{"compound": "Zn2STe", "space_group": "I-42d", "method": "PET-MAD-S 1.6+D3(BJ) (machine-learned potential)", "bulk modulus [GPa]": 61}
{"compound": "Pd₃V₄Ti₂", "space_group": "Fmm2", "method": "GGA-PBEsol", "density of states within about 0.2 eV of the Fermi level [states/eV per atom]": 1.327}
{"compound": "Ti₂Si₂O₇", "space_group": "C2/m", "method": "LDA", "net moment [μB/atom]": 0.07}
{"compound": "USb2", "space_group": "P4/nmm", "method": "GGA-PBEsol", "remark": "not the ground state", "volume [Å³/atom]": 25.7, "observed": "volume = 26.59 Å³/atom (diffraction)"}